First-principles data

Within HSE06, As$_{4}$BeGe$_{2}$Zn [I$\bar{4}$, No. 82] is found to have a calculated minimum direct energy gap of 1.59 eV. Measurements on Al2S3 (P61) find a band gap of 4.1 eV. Measurements on Al2S3 (wurtzite) find a density of 2550 kg/m³, or 2.55 g/cm³. Within HSE06+D3, Al2S3 [P-3m1] is found to have a calculated minimum direct energy gap of 2.71 eV, a volumetric mass density of 2.83 g cm⁻³ and a formation energy with respect to competing phases of 73 meV atom⁻¹. Within HSE06, AgKTe$_{2}$Zn [I$\bar{4}$m2, No. 119] is found to have a calculated minimum direct energy gap of 1.58 eV, a volumetric mass density of 5.19 g cm⁻³ and a formation energy with respect to competing phases of 57 meV atom⁻¹. Within r²SCANh, BaCd2O3 [Imm2] is found to have a calculated minimum direct energy gap of 2.28 eV, a calculated E$_{gap}$ with SO coupling of 1.56 eV, a volumetric mass density of 7.13 g cm⁻³ and a formation energy with respect to competing phases of 19 meV atom⁻¹. Within HSE06, SnW2O8 [P2/c] is found to have a calculated minimum direct energy gap of 4.43 eV, a volumetric mass density of 7.53 g cm⁻³ and a formation energy with respect to competing phases of 81 meV atom⁻¹. MnNaO$_{6}$WY [P2$_{1}$, No. 4] was studied in r²SCAN+U, where its calculated minimum direct energy gap equals 2.62 eV and its calculated E$_{gap}$ with SO coupling equals 2.49 eV. In experiments on AlAs (F-43m), the smallest direct gap is 3.13 eV, the band gap is 2.15 eV (zincblende, 298 K) and the density is 3.73 g/cm³ (300 K). Within HSEsol, B3 AlAs is found to have a calculated minimum direct energy gap of 2.90 eV, a calculated E$_{gap}$ with SO coupling of 1.89 eV, a volumetric mass density of 3.75 g cm⁻³ and a formation energy with respect to competing phases of -606 meV atom⁻¹. As measured, Sr5Ta4O15 (P-3m1) has a band gap of 4.75 eV (powder) and a band gap of 4.51 eV (powder, optical absorption). Within HSE06, Sr5Ta4O15 [P-3m1] is found to have a calculated minimum direct energy gap of 4.61 eV, a calculated E$_{gap}$ with SO coupling of 4.47 eV, a volumetric mass density of 7.27 g cm⁻³ and a formation energy with respect to competing phases of 15 meV atom⁻¹. Measurements on O2Pt (P-3m1) find a band gap of 1.8 eV (nanostructure, quoted from Jin et al.). Measurements on O2Pt (phase not stated) find a density of 10200 kg/m³ (298 K). Within HSE06+D3, α-O$_{2}$Pt [P6$_{3}$mc, No. 186] is found to have a calculated minimum direct energy gap of 3.78 eV, a calculated E$_{gap}$ with SO coupling of 3.22 eV, a volumetric mass density of 10.98 g cm⁻³ and a formation energy with respect to competing phases of 86 meV atom⁻¹. Within HSE06, CdO$_{6}$Sb$_{2}$ [P$\bar{3}$1m, No. 162] is found to have a calculated minimum direct energy gap of 3.84 eV. Al$_{2}$GeN$_{4}$Zn [I$\bar{4}$2m, No. 121] was studied in HSE06, where its calculated minimum direct energy gap equals 4.25 eV, its calculated E$_{gap}$ with SO coupling equals 4.24 eV, its volumetric mass density equals 4.75 g cm⁻³ and its formation energy with respect to competing phases equals 13 meV atom⁻¹. Within r²SCANh, S$_{4}$SiZn$_{2}$ [I$\bar{4}$, No. 82] is found to have a calculated minimum direct energy gap of 4.01 eV, a volumetric mass density of 3.40 g cm⁻³ and a formation energy with respect to competing phases of 27 meV atom⁻¹. Within HSE06, lithium niobate-type GeO$_{3}$Zn is found to have a calculated minimum direct energy gap of 3.78 eV and a calculated E$_{gap}$ with SO coupling of 3.77 eV. MgTe$_{3}$Zn$_{2}$ [Imm2, No. 44] was studied in HSE06, where its calculated minimum direct energy gap equals 2.49 eV and its calculated E$_{gap}$ with SO coupling equals 2.20 eV. As measured, O3W (P21/c) has a smallest direct gap of 3.5 eV (direct optical gap, photoelectrochemical) and a band gap of 2.8 eV (n-type). monoclinic O$_{3}$W [P2$_{1}$/c, No. 14] was studied in HSE06, where its calculated minimum direct energy gap equals 2.93 eV and its calculated E$_{gap}$ with SO coupling equals 2.85 eV. ordered Mg$_{0.5}$Cd$_{0.5}$S [I$\bar{4}$2d, No. 122] was studied in HSEsol, where its calculated minimum direct energy gap equals 3.17 eV, its calculated E$_{gap}$ with SO coupling equals 3.15 eV, its volumetric mass density equals 3.56 g cm⁻³ and its formation energy with respect to competing phases equals 31 meV atom⁻¹.